[PBEsol+D3(BJ)] GeO2 [I-4m2]: theoretical minimum direct energy gap = 3.725 eV; vs measured: GeO2 (rutile, P42/mnm): band gap 4.6 eV (single crystal, spectroscopic ellipsometry)
[PBE+U] Rb2Fe2O3 [Pnma]: a = 12.05 Å, b-axis length = 6.279 Å, c lattice constant = 8.183 Å
[PBE] Ag3In3Bi2 [Pmm2], at 4 GPa: average volume per atom = 23.5 Å3/atom
[PBE] HfNb2O6 [C222]: average volume per atom = 23.8 Å3/atom